[DFT (LDA)] CdZnO2 (space group P3m1), -1.5% biaxial strain in the (0001) plane: energy relative to the unstrained structure = 2.928 meV/atom, average in-plane normal stress (+ tensile, − compressive) = -2.395 GPa
[revTPSS] TaGe2Sb (space group R3m): DOS within ~0.2 eV of EF = 0.563 states/eV per atom, mean Fermi speed = 3.872 10⁵ m/s
[GW (G0W0@PBE)] ordered MoSe1.5Te0.5 (space group P3m1), biaxially strained by -1.6% in the (0001) plane: theoretical direct gap Eg,dir = 1.507 eV [experimental value: MoSe1.5Te0.5 (alloy, P63/mmc): optical gap = 1.42 eV (1 layer, photoluminescence peak)]
[DFT-PBE] Ba2TiSnO6 (space group P4/mmm), biaxially strained by -1% in the (001) plane: energy relative to the unstrained structure = 2.769 meV/atom, average in-plane normal stress (+ tensile, − compressive) = -3.021 GPa
[DFT-PBE] NaSr2Ta3O10 (space group P4/mmm), lattice parameters set to NaCa2Ta3O10 values: mean NN distance = 2.080 Å, average distance from the Sr site to its 12 nearest neighbors = 2.796 Å
[PBE+D3(BJ)] w-BN, biaxially strained by +1.5% in the (0001) plane: total (electronic + ionic) dielectric constant = 7 [experimental value: unstrained BN (cubic): static permittivity = 7.1 (polycrystal, 298 K, hot-pressed compact of crystallites, infrared reflectivity oscillator analysis)]
[PET-OMat-S (machine-learned potential)] WNi (space group P4/mmm): volume = 13 A^3/atom
[r2SCAN+rVV10] 2H-WTe2 (space group P6_3/mmc) (remark: without LO-TO splitting): ω_max(Γ) = 246 1/cm
[DFT (r2SCAN)] A15 Mo3Ge: theoretical density = 9.928 g/cm3, mean NN distance = 2.543 Å, lattice parameter a = 4.940 Å, average distance from the Mo site to its 14 nearest neighbors = 2.871 Å [experimental value: density = 9.7 g/cm³ (cubic), a = 4.933 Å (polycrystal)]
[HSE06@PBE] InBN2 (space group R3m), at 5 gigapascals: theoretical band gap Eg = 1.9 eV
[DFT-PBEsol] Co2Ge (space group Pnma): net magnetic moment μ = 0.3 μB per atom
[PBE+D3(BJ)] HfVS4 (space group C2/m), AFM stacking of FM (001) layers: largest local magnetic moment (spin contribution) = 0.829 μ_B, ΔE with respect to the FM-initialized state = 43.40 meV per V atom
[PET-OMat-S (machine-learned potential)] SiO2 (space group P2_12_12_1): volume = 15 A^3/atom [experimental value: volume = 15.57 Å³/atom (diffraction)]
[PBEsol+D3] CuGaSeTe (space group I212121): theoretical band gap Eg = 0.3 eV [experimental value: CuGaSeTe (I-42d): band gap = 1.4 eV (film, optical transmittance and reflectance)]
[PBE+U] LiFeNbO4 (space group P4_322): largest local magnetic moment (spin contribution) = 3.720 μ_B
[DFT (r2SCAN)] ThGa2 (space group P6/mmm), biaxially strained by +0.75% in the (0001) plane: lowest zone-centre optic mode frequency (negative when imaginary) = 30.72 1/cm